Computed values

scandium(III) selenide in No. 70 (ε_biax = +1% in the (001) plane) was studied in HSE06, where its computed band gap equals 1.5 eV. In the lab, unstrained Sc2Se3 (Fddd) shows a band gap of 2.13 eV.
Within optPBE-vdW, Ga5Al3Sb8 in Amm2 is found to have a computed band gap of 0.4 eV.
Within r²SCAN+rVV10, HfSTe in R-3m (at 2 GPa) is found to have a computed band gap of 0.0 eV.
Within r2SCAN, Sr3Mg4Y in No. 123 is found to have a computed band gap of 0.0 eV.
trimanganese silicide in No. 223 (cell parameters taken from Mo3Si) was studied in HISS, where its computed band gap equals 0.0 eV. In experiments on unstrained Mn3Si (Fm-3m), the band gap is 0 eV (a metal, no gap).
Within HSE06, YRh2B2C in I4/mmm (at 10 GPa) is found to have a computed band gap of 0.0 eV.
WMoIr2Co4 in No. 38 was studied in AM05, where its computed band gap equals 0.0 eV.
Within HSE06, Hg4CdS3Se2 in No. 160 (cell parameters taken from Pb4CdS3Se2) is found to have a computed band gap of 0.6 eV.
NiAs-type aluminum arsenide (ε_biax = -2% in the (0001) plane) was studied in HSE06, where its computed band gap equals 0.0 eV. In the lab, unstrained AlAs (F-43m) shows a band gap of 2.17 eV (300 K, indirect).
Sr3SnGe5P6 in Cm was studied in N12-SX, where its computed band gap equals 0.3 eV.
Within r2SCAN, AgMnPO5 in No. 2 is found to have a computed band gap of 0.2 eV.
Ga2TeS in No. 164 (ordering with P-3m1 symmetry, 17% of pairs unlike) was studied in rev-vdW-DF2, where its computed band gap equals 0.0 eV.
Within r2SCAN, Ti2W5 in No. 12 (under uniaxial strain of +1.6% in the [010] direction, other dimensions fixed) is found to have a computed band gap of 0.0 eV.
Sc4S2TeSeCl4 in Cm was studied in HSE06+D3, where its computed band gap equals 1.7 eV.
Mg4GaPb5 in P4/mmm was studied in TPSS, where its computed band gap equals 0.0 eV.
InGa4PSb4 in No. 82 (cell parameters taken from InAl4PSb4) was studied in r²SCAN0, where its computed band gap equals 1.6 eV.